Experiment gives unstrained TaSe2 (P63/mmc) a volume of 21.67 Å³/atom (diffraction). 1T-TaSe2 in P-3m1 (-0.8% axial strain in the [11-20] direction) was studied in rev-vdW-DF2, where its average volume per atom equals 22.1 Å³ per atom.
MgNa2SnSSe3 in Cm was studied in DFT-r2SCAN, where its formation energy from the elements equals -1.06 eV/atom.
Ba3MgO in Pm-3m was studied in LAK, where its average volume per atom equals 36.3 Å³ per atom.
Within DFT-PBEsol, TiMoSi2 in C2/m (remark: without LO-TO splitting) is found to have a maximum zone-center phonon frequency (no LO-TO splitting) of 417 cm⁻¹.